Simulation summary

formula; symmetry; system; theory; remark; result; experiment
Zr-Ti-Ir compound ZrTi4Ir; C2/m; (010) surface plane, film thickness 9.0 Å; r2SCAN+SOC; -; D(E) averaged from about 0.2 eV below to about 0.2 eV above EF 1.162 states/eV per atom; -
Nb2F5 (niobium fluoride); Im-3m; -; DFT (r2SCAN); -; unit-cell parameter a 8.202 Å; a = 8.19 Å (diffraction)
Pd2ZnIn2; P4/mbm; (100) surface, 6.9 Å film; hybrid DFT (HSE06); -; vacuum work function 4.25 eV; -
LaTeSe2O; P4/nmm; -; BEEF-vdW; -; D(E) averaged from about 0.2 eV below to about 0.2 eV above EF 0.157 states/eV per atom; -
Y-Hf-Ru compound YHf4Ru5; P4/mmm; -; DFT (PBEsol); -; "stiffness matrix element C33 351.6 GPa; stiffness matrix element C44 73.56 GPa; Poisson's ratio νH in the Hill approximation 0.289; vL (polycrystal) 4.946 km s⁻¹; polycrystalline shear wave velocity 2.696 km s⁻¹; Debye temperature derived from elastic moduli 348.1 K"; -
MnRhTe (manganese rhodium telluride); -; (110) film, around 11 Å in thickness, indices relative to the ordered structure's axes, outermost Mn exchanged for Ni; DFT (PBEsol); doubtful: a label or description may not fit the structure that was computed; dNN between a substituted site and the rest of the film 2.616 Å; -
ordered Mg0.5Zn0.5S0.75Se0.25; Pm; neutral Mg monovacancy (next to 4 S), periodic cell with 32 atoms; hybrid DFT (HSE06); -; "computed widest gap in the density of states around EF 3.103 eV; computed HOMO-LUMO gap 0.000 eV; total spin moment per cell 2 μ_B; maximum site-projected spin moment 0.408 μ_B"; -
Cu3InSe4 (copper indium selenide); I-42m; (100) surface plane, film thickness 11.2 Å; DFT (r2SCAN); -; D(E) averaged from about 0.2 eV below to about 0.2 eV above EF 0.568 states/eV per atom; -
Th-Ir-Bi compound ThIrBi; F-43m; (110) surface plane, film thickness 4.8 Å; HISS; -; computed smallest direct gap 0.820 eV; -
Mo5Cr3N8 (molybdenum chromium nitride); Pmm2; neutral Mo monovacancy (site 4 of 4), periodic cell with 32 atoms; DFT (PBEsol); -; "D(E) averaged from about 0.4 eV below to about 0.4 eV above EF 0.506 states/eV per atom; spin polarisation in the vicinity of the Fermi level 4.16 %; total spin moment per cell 2.857 μ_B; maximum site-projected spin moment 1.133 μ_B"; -
GaAl2As3; Pmn21; (100) surface, 12.1 Å film; hybrid DFT (HSE06); -; electron affinity (EA) 4.02 eV; -
ordered In0.5Al0.5N; Pmn21; neutral antisite In on the Al sublattice (site 2 of 2), supercell size: 32 atoms, reference: pure elements; hybrid DFT (HSE06); -; defect formation enthalpy ΔHf 3.12 eV; -
TiNb2CN2; I4/mmm; (110) surface plane, film thickness 6.5 Å; DFT (r2SCAN); -; D(E) averaged from about 0.2 eV below to about 0.2 eV above EF 0.442 states/eV per atom; -
ordered Cd0.2Hg0.8S0.5Se0.5; Cm; Sb replacing Se (site 2 of 5), Sb doping level: 10%; DFT (r2SCAN); -; "unit-cell parameter a 31.03 Å; length of lattice vector b 4.262 Å; unit-cell edge length c 8.499 Å; mean dopant-site bond length (CN = 4) 2.743 Å; relative change in mean atomic volume 0.764 %"; -
Zr-Fe-Pd compound Zr5Fe2Pd; I4/mcm; Ni replacing Fe, substituted fraction x = 1/8; hybrid DFT (HSE06); -; D(E) averaged from about 0.4 eV below to about 0.4 eV above EF 0.607 states/eV per atom; -
SnZnSeTe; -; neutral Se monovacancy in a sheet, supercell size: 36 atoms, reference: pure elements; PET-OMAD-S (machine-learned potential); -; defect formation enthalpy ΔHf 2.36 eV; -
LiFeSi2O6; C2/c; (001) surface, 9.9 Å film; DFT (PBEsol); not the ground state; magnetization M 0.46 μB per atom; -
TiVS3 (titanium vanadium sulfide); P21/m; -; DFT (PBEsol); -; volume per atom 15.7 Å^3/atom; -
TlHSnF6; P1; neutral F monovacancy (site 6 of 6), supercell size: 36 atoms, reference: pure elements; DFT (r2SCAN); doubtful: it includes the strain energy of another functional's geometry; defect formation enthalpy ΔHf 4.32 eV; -
NpAs (neptunium arsenide); Fm-3m; (001) surface plane, film thickness 11.4 Å; DFT (r2SCAN); -; surface energy 0.67 J/m2; -
CsYIn2Br6 (cesium yttrium indium bromide); R3; neutral In monovacancy (site 2 of 2), periodic cell with 30 atoms; DFT (r2SCAN); -; "total spin moment per cell 1 μ_B; maximum site-projected spin moment 0.377 μ_B"; -
Ni-Pt compound Ni3Pt; P63/mmc; -; hybrid DFT (HSE06); -; volume per atom 12.6 Å^3/atom; -
Li2PbGeCl6; R3; -; DFT (PBEsol); -; bulk modulus K 19 GPa; -
ordered LiAl0.5Ga0.5Te2; Pc; -; DFT (PBEsol); -; "unit-cell parameter a 7.384 Å; length of lattice vector b 8.976 Å; unit-cell edge length c 7.385 Å; density 4.366 g/cm^3; average distance from each atom to its closest neighbor 2.650 Å; ∠(a, c) of the conventional cell 105.2 deg"; -